Ti4Nb4C5 [Cm], under biaxial strain of +1.2% in the (001) plane by PET-OMat-S (machine-learned potential) → atomic volume 13 Å³ per atom
PbVCO [P3m1] by MACE-MPA-0 (machine-learned potential) → atomic volume 18 Å³ per atom
Hf3GeO8 [Pmm2] by MACE-MPA-0 (machine-learned potential) → atomic volume 11 Å³ per atom
body-centered cubic Mo, under biaxial strain of +0.8% in the (001) plane by GGA-PBE → atomic volume 16 Å³ per atom; vs observed: unstrained Mo (Im-3m): volume 15.57 Å³/atom (diffraction)